{"formula": "tetragonal BaLaFeNbO₆", "sg": "I-4, No. 82", "xc": "MACE-MPA-0 (machine-learned potential)", "remark": "without LO-TO splitting", "maximum zone-center phonon frequency (no LO-TO splitting) [1/cm]": 711}
{"formula": "stannite Cu₂HgGeS₄", "sg": "I-42m, No. 121", "case": "+1% uniaxial strain parallel to [100]", "experiment": "unstrained Cu2HgGeS4 (I-42m): volume 19.84 Å³/atom (diffraction)", "xc": "HSE06", "V/N [Å³/atom]": 20.2}
{"formula": "Pd2AuTl", "sg": "Pm-3m", "xc": "PBEsol", "near-Fermi-level density of states (DOS, window half-width ≈ 0.4 eV) [states/eV per atom]": 0.418}
{"formula": "orthorhombic Mn₂Hg₅Ga", "sg": "Pbam, No. 55", "xc": "HSE06", "remark": "not the ground state; doubtful: the cells may differ in a second way, such as a distortion that only some of them made, so their differences needn't come from the stated change", "near-Fermi-level density of states (DOS, window half-width ≈ 0.4 eV) [states/eV per atom]": 0.358, "largest single-site spin moment (m_max) [Bohr magnetons]": 4.507}